crystal; space group; case; functional; remark; result; measured
Ti3Sn; Cmcm; -; DFT-r2SCAN; -; volume 18 Å³/atom; -
trigonal Mo₂Ru; P3̄m1; -; MACE-MPA-0 (machine-learned potential); -; formation energy 0.2 eV/atom; -
monoclinic Nb₂PdTe₄; C2/m; -; HISS; -; computed band gap 0.0 eV; -
tetragonal Ta₂Ru₄CoNi; P4/mmm; ε_[001] = -3%, uniaxial; mBEEF; -; volume 13 Å³/atom; -
CsKGe2As2; P3m1; -; LAK; -; median energy of the optical transitions 3.639 eV; -
trigonal Ta₂TiSi₃C₆; P3m1; (112̄0) plane strained biaxially by +3%, remaining dimensions unchanged; DFT-PBEsol; -; "energy relative to the unstrained cell 30.99 meV/atom; mean in-plane stress, positive in tension 13.06 GPa"; -
monoclinic HfZr₂Pd₄As₄; Pm; ε_[001] = +2.25%, uniaxial; DFT-r2SCAN; doubtful: the average over energy may be far from the value at the Fermi level itself, and can even change the other way; density of states within about 0.4 eV of the Fermi level 0.208 states/eV per atom; -
Ta3SBr7; Cm; -3% uniaxial strain along [010]; DFT (LDA); -; computed smallest direct gap 0.805 eV; -
Chevrel-phase Mo₃Te₄; -; -; DFT-r2SCAN; -; formation energy -0.3 eV/atom; -
tetragonal MgCu₂I₄; I4̄2m; -; GFN1-xTB (tight binding); -; bulk modulus 20 GPa; -
trigonal Cr₂Mn₄Al₃; P3̄m1; -; SCAN; doubtful: it includes the strain energy of another functional's geometry; formation energy 0.0 eV/atom; -
orthorhombic MgGa₂SiAs₄; Ama2; -; PET-OMAD-S (machine-learned potential); -; formation energy -0.3 eV/atom; -
trigonal Sr₃Ga₃Si₂SbO₁₄; P321; -; DFT-r2SCAN; doubtful; hole mass (harmonic mean over directions) 5.170 m_e; -
orthorhombic ScTlTe₃; Cmc2₁; at the lattice parameters of ScInTe₃; TASK; -; computed smallest direct gap 0.425 eV; -
V2MoTiN4; P-6m2; on the lattice of V2MoCrN4; DFT-PBEsol; -; "density of states within about 0.2 eV of the Fermi level 0.523 states/eV per atom; shear modulus (Hill average) 247.5 GPa; Young's modulus (Hill average) 618.7 GPa; elastic constant C11 669.7 GPa; elastic constant C12 264.2 GPa; elastic constant C13 243.6 GPa"; -
hexagonal zinc selenide (ZnSe); P6₃/mmc; -; PET-OMat-S (machine-learned potential); -; "elastic constant C11 105.9 GPa; elastic constant C12 74.29 GPa; elastic constant C13 51.02 GPa; elastic constant C33 127.8 GPa; elastic constant C44 -5.17 GPa"; -
rhombohedral AuGa₄Sb; R3̄m; -; r²SCAN+SOC; -; computed band gap 0.0 eV; -
C10H10Br4N2Zn; P21/c; on the lattice of C10H10Cl4N2Zn; CAM-B3LYP; -; computed band gap 5.7 eV; -
orthorhombic TbRu₂GeC; Cmcm; -; PET-OMat-S (machine-learned potential); -; "shear modulus (Hill average) 61.80 GPa; Young's modulus (Hill average) 165.0 GPa; Poisson's ratio (Hill average) 0.335; longitudinal speed of sound in a polycrystal 5.160 km/s; transverse speed of sound in a polycrystal 2.570 km/s; elastic Debye temperature 342.0 K"; -
cyclohexaselenium (selenium); -; -; HSE06+D3; -; electron effective mass 0.59 m_e; -
tetragonal SrEu₄Ag₅; P4/mmm; -; WC; -; "spin polarisation near the Fermi level 43.53 %; largest spin moment on one atom 6.774 μB"; -
tetragonal Ta₃Mo₅; P4/mmm; -; EAM (force field); without LO-TO splitting; highest zone-center phonon 220 cm-1; -
triclinic C₂₂H₁₈O₂; P1̄; 1 GPa; PBEsol+D3(BJ); doubtful; hole mass (harmonic mean over directions) 3.618 m_e; -
cubic PdCu₄Sn; F4̄3m; -; rVV10; -; density of states within about 0.2 eV of the Fermi level 0.472 states/eV per atom; -
tetragonal VCo₂Pt; P4/mmm; -; DFT-PBEsol; -; computed band gap 0.0 eV; -
Cd3HgTe4; Pm-3m; -; DFT-HSE06; -; density of states within about 0.2 eV of the Fermi level 0.276 states/eV per atom; -
CuZrF6; P-31c; -; DFT-HSE06; -; largest spin moment on one atom 0.886 μB; -
monoclinic ordered CdS₀.₇₅Te₀.₂₅; C2/c; -; DFT-PBEsol; -; "density 6.453 g/cm³; mean distance to the nearest neighbour 2.657 Å; lattice constant a 7.881 Å; lattice constant b 15.78 Å; lattice constant c 6.804 Å; β of the conventional cell 125.0 °"; -
orthorhombic cadmium hexafluorozirconate (CdZrF₆); Cmme; -; SevenNet-0+D3(BJ) (machine-learned potential); without LO-TO splitting; highest zone-center phonon 600 cm-1; -
rhombohedral Te₂Se; R3m; -; HSE06+D3; -; computed smallest direct gap 1.096 eV; -
monoclinic C₂₂H₁₈B₂; P2₁/c; 4 GPa; r²SCAN+D3(BJ); -; volume 8 Å³/atom; C22H18B2 (P21/c) at ambient pressure: volume = 9.31 Å³/atom (108 K, diffraction)
orthorhombic C₁₆H₈Se₃; P2₁2₁2₁; at the lattice parameters of C₁₆H₈S₃; r²SCAN+rVV10; -; hole mass (harmonic mean over directions) 2.890 m_e; -